DFT results

- GaAl3As2PSb (Pm, monoclinic), (001)-plane biaxial strain: +1%, cell clamped out of plane: DFT (PBEsol) ΔE vs. the undeformed cell 2.407 meV/atom, ⟨σ_∥⟩ (tension positive) 1.594 GPa
- Mg2Ge3S3Se2 (R-3m): DFT (PBEsol) ΔE_f -0.67 eV atom⁻¹
- SrCaY2Au4Zn4 (C2/m): vdW-DF-cx calculated band gap 0.00 eV
- SrMgCdAs2O8 (R3, rhombohedral): r2SCAN+D3(BJ) mean electronic dielectric constant ε_∞ 3.327, long-wavelength index of refraction (isotropic average) 1.824, double refraction (n_e − n_o) -0.020
- IrNiSn4 (R-3m): PET-OMat-S (machine-learned potential) atomic volume 21.5 Å^3/atom
- Y2Ni2Ga (Immm, orthorhombic), biaxial ε_∥ = +1.5%, (001) plane: OFR2 atomic volume 18.2 Å^3/atom
- K2H2Se (C2/c, monoclinic): DD-RSH-CAM calculated minimum direct band gap 5.779 eV
- Nb3Ge5As (C2, monoclinic): hybrid DFT (HSE06) average DOS within approximately ±0.2 eV of the Fermi level 0.249 states/eV per atom
- MgBeGe2P4 (I-4, tetragonal), biaxial ε_∥ = -1%, (110) plane: PET-OMAD-S (machine-learned potential) atomic volume 19.3 Å^3/atom
- Fr2AgBiCl6 (Fm-3m, cubic): PBE0-1/3 calculated band gap 4.16 eV
- Cs2NaFeCl6 double perovskite (Fm-3m), +2.25% shear strain between [001] and [110]: DFT (PBEsol) (remark: without LO-TO splitting) ω_max(Γ) 285 1/cm [observed: unstrained Cs2NaFeCl6 (Fm-3m): highest zone-centre phonon = 299.7 cm⁻¹ (single crystal, 110 K, polarised Raman scattering)]
- Hg3ZnS4 (P-43m): Stillinger-Weber (force field) atomic volume 23.8 Å^3/atom